Simulation summary

- LiMgMn2GeAs [P4/nmm]: DFT-r2SCAN magnetic moment per atom 0.00 μB per atom
- hafnium aluminum carbide Hf3Al3C [Fd-3m]: DFT-r2SCAN volume 16.4 Å³ per atom
- intermetallic Fe2Pd [I4/mmm]: DFT-r2SCAN formation enthalpy -0.04 eV per atom
- omeiite (OsAs2): DFT-r2SCAN volume 17.1 Å³ per atom [measured: volume = 16.66 Å³/atom (298 K, diffraction)]
- Al2Si2O7 [C2/c], temperature: 300: Boltzmann equation in PET-MAD, on a structure that the potential relaxed and DFT didn't average κL at 300 K (MLIP, BTE) 16.71 W/(m·K), MLIP-BTE lattice thermal conductivity κL in the best-conducting direction at 300 K 17.45 W/(m·K), min. principal κL (300 K, BTE, MLIP) 15.89 W/(m·K), lattice thermal conductivity anisotropy ratio κ_max/κ_min at 300 K (BTE, machine-learned potential) 1.10, isotopically pure mean κL at 300 K (MLIP, BTE) 16.76 W/(m·K), mean relative phonon linewidth at 300 K (BTE, machine-learning potential) 0.81 %
- NaGdFe2Ti4O12 [P42mc]: r2SCAN+U bulk modulus 187 GPa
- YCBr [C2/m]: r2SCAN+D4 formation enthalpy -1.30 eV per atom
- lithium hafnium sulfide LiHfS2 [Fd-3m]: DFT-r2SCAN bulk modulus 73 GPa
- intermetallic La3Ag3Bi4 [I-43d]: r2SCAN+rVV10 volume 27.7 Å³ per atom
- intermetallic Sc2PdAu3 [P4mm]: DFT-r2SCAN formation enthalpy -0.88 eV per atom
- PdTc2O8 [P-4]: G0W0 from r2SCAN computed smallest vertical QP gap minus fundamental QP gap (G₀W₀ without e–h interaction) 0.00 eV
- YWC2 [Pnma]: r2SCAN, from the optical spectrum free-carrier plasma energy 3.23 eV
- MgGeF6 [R-3]: DD-r2SCANH with spin-orbit coupling computed VBM–CBM gap 13.10 eV
- Nb4CN3 [P3m1]: DFT-PBEsol formation enthalpy -1.05 eV per atom
- K2ZnGeS4 [C2/c]: DFT-HSE06 computed VBM–CBM gap 4.08 eV
- niobium aluminum carbide Nb3AlC2 [P63/mmc]: DFT-r2SCAN volume 13.4 Å³ per atom
- Te2O5 [Pna21]: DFT-HSE06 computed direct band gap 3.26 eV, D_calc 5.50 g/cm³, energy above the convex hull of competing phases -10 meV per atom [measured: Te2O5 (P21): density = 5.69 g/cm³]
- magnesium zirconium titanium boride MgZrTiB6 [P6mm], spin-orbit: if heavy: DFT-r2SCAN phonon-limited resistivity at 300 K along the most conductive direction (r2SCAN, with any spin-orbit correction) 5.71 uOhm cm, resistivity along the most resistive direction divided by that along the least resistive (r²SCAN, any spin-orbit correction included) 1.50, phonon-limited resistivity at 77 K from the Ziman formula (r2SCAN, including any spin-orbit correction) 0.21 uOhm cm, phonon-limited TCR at 300 K (r2SCAN, including any SOC correction) 0.566 % per K, Drude relaxation time at 300 K (r2SCAN, with any spin-orbit correction) 51.2 fs, plasma energy ħω_p calculated with r2SCAN, including any SOC shift 3.86 eV
- W2SeS3 [P63/mmc]: r2SCAN+D4 volume 18.9 Å³ per atom
- HfNb3C3N [P4/mmm], spin-orbit: if heavy: Eliashberg theory (on r2SCAN's linear response, with PBEsol's spin-orbit correction) coherence length ξ of the defect-free superconductor from r2SCAN, with any correction for spin-orbit interaction 18 nm, relative width of the superconducting gap distribution on the Fermi surface in r2SCAN, with any spin-orbit coupling correction 44 %, r2SCAN λ⟨ω²⟩ with spin-orbit correction where applied 1516 meV²
- titanium palladium cadmium oxide Ti3Pd2CdO [Fd-3m]: DFT-r2SCAN bulk modulus 161 GPa
- ruthenium hafnium germanide Ru2HfGe [Fm-3m]: r2SCAN+rVV10 bulk modulus 240 GPa
- ZrNbCN [P4/mmm]: DFT-r2SCAN formation enthalpy -1.24 eV per atom
- strontium magnesium nickel oxide SrMg30NiO32 [P4/mmm]: r2SCAN+U MFP above which phonons contribute half of κL at 300 K from the Boltzmann transport equation with r²SCAN+U 140.7 nm, four-phonon contribution to the total scattering rate of heat-carrying phonons at 300 K (BTE, r2SCAN+U) 3.4 %